Simulation summary

DFT (PBEsol) run on xifengite (Fe5Si3), Co_Fe defect (8-fold site), 1 in 20 finished: lattice parameter along the a axis = 6.614 Å, cell length c = 4.624 Å, average distance from the dopant site to its 8 nearest neighbors = 2.334 Å, volume change per atom = -0.109 %
DFT (PBE) run on lanthanum manganese germanide LaMn2Ge2 in I4/mmm, #139 finished: lattice parameter along the a axis = 4.056 Å, cell length c = 11.13 Å [lab value: a = 4.196, c = 10.981 Å (ThCr2Si2-type tetragonal, 300 K, powder XRD)]
DFT (PBE) run on tungsten phosphide WP in P-6m2, #187 finished: lattice parameter along the a axis = 3.246 Å, cell length c = 3.212 Å
DFT (PBE) run on barium strontium fluoride BaSrF4 in R-3m, #166, Ca_Sr defect, 1 in 4 finished: lattice parameter along the a axis = 4.273 Å, cell length c = 20.84 Å, average distance from the dopant site to its 8 nearest neighbors = 2.500 Å, volume change per atom = -1.957 %
DFT (PBEsol) run on scandium indium nitride ScInN2 in P4/mmm, #123 finished: lattice parameter along the a axis = 3.214 Å, cell length c = 4.597 Å, ρ = 6.567 g/cm³, average nearest-neighbor distance = 2.273 Å, shortest interatomic distance = 2.273 Å
DFT (r2SCAN) run on CdHg4Te5 in F222, Cu substituting for Hg (site 1 of 2), 1 in 12 finished: lattice parameter along the a axis = 6.495 Å, unit cell dimension b = 6.543 Å, cell length c = 32.51 Å, average distance from the dopant site to its 4 nearest neighbors = 2.581 Å, volume change per atom = -2.592 %
PBE+D3(BJ) run on Y2GeI2 in C2/m, #12 finished: lattice parameter along the a axis = 7.226 Å, unit cell dimension b = 4.199 Å, cell length c = 10.71 Å, ρ = 5.285 g/cm³, average nearest-neighbor distance = 2.974 Å, average nearest-neighbor distance around Y (CN = 6) = 3.003 Å
PBE+D3(BJ) run on Mo2S3Se in R3m finished: lattice parameter along the a axis = 3.184 Å, cell length c = 36.42 Å
DFT (PBE) run on tetragonal SrZrO3 in I4/mcm, #140 finished: lattice parameter along the a axis = 5.811 Å, cell length c = 8.403 Å, ρ = 5.309 g/cm³, average nearest-neighbor distance = 2.209 Å, average nearest-neighbor distance around Zr (CN = 6) = 2.107 Å [lab value: a = 5.85, c = 8.295 Å (tetragonal, high-temperature form, above 900 C), density = 5.3 g/cm³ (tetragonal perovskite, 1173 K, theoretical density)]
DFT (PBE) run on SbN, sheet finished: lattice parameter along the a axis = 3.306 Å, average nearest-neighbor distance = 2.106 Å, thickness t measured between outermost atomic centres = 2.427 Å, average nearest-neighbor distance around Sb (CN = 3) = 2.107 Å
PBE+D3(BJ) run on WSSe in P-6m2, #187, Bi_Se defect (site 2 of 2), 1 in 16 finished: lattice parameter along the a axis = 3.215 Å, cell length c = 25.22 Å, average distance from the dopant site to its 3 nearest neighbors = 2.869 Å, volume change per atom = 1.186 %
DFT (PBEsol) run on 24R-SiC, Al_Si defect (site 6 of 8), 4.17% Al finished: lattice parameter along the a axis = 3.086 Å, cell length c = 60.55 Å, average distance from the dopant site to its 4 nearest neighbors = 1.986 Å, volume change per atom = 0.695 %
DFT (PBE) run on In2AsSb in R3m, #160, Se_As defect (site 1 of 2), 12.5% Se finished: lattice parameter along the a axis = 4.561 Å, cell length c = 44.41 Å, average distance from the dopant site to its 4 nearest neighbors = 2.838 Å, volume change per atom = 1.197 %
DFT (PBE) run on w-AlN, O_N defect, 1 in 24 finished: lattice parameter along the a axis = 3.137 Å, cell length c = 5.041 Å, average distance from the dopant site to its 4 nearest neighbors = 1.971 Å, volume change per atom = 0.865 %
DFT (PBE) run on CdHgSeTe in R3m, #160 finished: lattice parameter along the a axis = 4.553 Å, cell length c = 22.28 Å, ρ = 6.471 g/cm³, average nearest-neighbor distance = 2.752 Å, shortest interatomic distance = 2.716 Å
DFT (PBEsol) run on wurtzite-derived ZnSiN2 finished: lattice parameter along the a axis = 5.237 Å, unit cell dimension b = 6.236 Å, cell length c = 5.026 Å, ρ = 4.916 g/cm³, average nearest-neighbor distance = 1.814 Å, shortest interatomic distance = 1.741 Å [lab value: a = 5.246, b = 6.28, c = 5.022 Å (powder XRD, on the paper's own axes)]